Calculated properties

| formula | space group | lab value | functional | remark | heat of formation [eV per atom] |
|---|---|---|---|---|---|
| trigonal Eu₃STe₂ | P-3m1 | - | SevenNet-l3i5 (machine-learned potential) | - | -1.81 |
| trigonal HfS₃SeW | P3m1 | - | LDA | doubtful: it includes the strain energy of another functional's geometry | -1.11 |
| tetragonal In₂Ni₂SbSn | P-4m2 | - | RPBE | - | -0.04 |
| tetragonal O₂SnZn | P4mm | - | MS2 | doubtful: it includes the strain energy of another functional's geometry | -1.08 |
| trigonal Pb₃SSe₂ | P-3m1 | - | LDA | - | -0.55 |
| monoclinic Hf₂N₇Zr₅ | C2/m | - | LAK | doubtful: it includes the strain energy of another functional's geometry | -1.81 |
| In6AlSb7 | I-4m2 | - | PET-OMAD-S (machine-learned potential) | - | -0.08 |
| rhombohedral Hf₂N₅Nb₃ | R-3m | - | PBEsol | - | -1.46 |
| hexagonal Mn₃Sn₂Ti₃ | P-6m2 | - | MACE-MPA-0 (machine-learned potential) | - | -0.12 |
| orthorhombic NSTa₂ | Amm2 | - | PBE | - | -0.71 |
| Sr3ZrSn2O9 | Cmmm | - | SCAN | doubtful: it includes the strain energy of another functional's geometry | -2.89 |
| orthorhombic Mo₂NbSi₈Zr | Amm2 | - | PBEsol | - | -0.42 |
| Pb6C5Ge | P3m1 | - | r2SCAN+rVV10 | doubtful: it includes the strain energy of another functional's geometry | 1.29 |
| half-Heusler BiCoZr | - | - | r²SCAN | - | -0.45 |
| tetragonal AlMnNi₆ | P4/mmm | - | PET-OMat-S (machine-learned potential) | - | -0.28 |
| tetragonal AlIn₂N₆Y₃ | P4mm | - | PET-OMAD-S (machine-learned potential) | - | -1.00 |
| tetragonal FeNi₄Pt₃ | I4/mmm | - | PBE | doubtful: it includes the strain energy of another functional's geometry | -0.11 |
| orthorhombic H₂ScV | Pmmm | - | LDA | doubtful: it includes the strain energy of another functional's geometry | -0.38 |
| TaNbN2 | P3m1 | - | LDA | - | -1.32 |
| cubic silver niobate | Fd-3m | - | r²SCAN | - | -2.01 |
| stishovite (silica) | P4₂/mnm | formation enthalpy -874.4 kJ/mol, or -3.0207 eV/atom (stishovite, 298 K) | PBE | doubtful: it includes the strain energy of another functional's geometry | -2.58 |
| cubic perovskite potassium niobate | - | KNbO3 (orthorhombic perovskite, Amm2): formation enthalpy -1336 kJ/mol (powder, 298 K, oxide melt solution calorimetry with thermochemical cycle) | BLYP | doubtful: it includes the strain energy of another functional's geometry | -2.54 |
| cubic O₇Ru₂V₂ | Fd-3m | - | PBE+U | - | -1.82 |
| hexagonal ordered Hf₀.₅Zr₀.₅ | P-6m2 | - | LDA | doubtful: it includes the strain energy of another functional's geometry | 0.00 |
| cubic potassium germanium iodide | - | - | r²SCAN | - | -0.93 |
| IrRuGe2 | Pmc21 | - | PBE | - | -0.26 |
| hexagonal BNi₄Y | P6/mmm | - | LAK | doubtful: it includes the strain energy of another functional's geometry | -0.34 |
| cubic BPd₃Y | Pm-3m | - | PET-OMat-S (machine-learned potential) | - | -0.62 |
| trigonal ordered Cd₀.₅Zn₀.₅S | P3m1 | - | PBE+D3 | doubtful: it includes the strain energy of another functional's geometry | -0.78 |
| cubic BrCs₂F | Fm-3m | - | r²SCAN | - | -2.33 |
| spinel hafnium(IV) nitride | - | - | PBE | doubtful: it includes the strain energy of another functional's geometry | -1.56 |
| tetragonal O₆Pb₂SnZr | P4/mmm | - | MACE-MPA-0 (machine-learned potential) | - | -2.02 |